DFT results

- rutile-type CaBr2 (space group P42/mnm), uniaxial strain ε = +1% along [110]: HSE06@PBE calculated Eg^dir 5.790 eV
- D03 Fe3Si: r2SCAN meta-GGA DOS within ~0.2 eV of EF 0.719 states/eV per atom, mean Fermi velocity ⟨vF⟩ 4.092 10⁵ m/s, spin polarization near the Fermi level -43.13 %, maximum atom-resolved spin moment 2.610 μB; vs measured: ordered moment = 1.35 μB (DO3 ordered, for Fe, polarized neutron diffraction)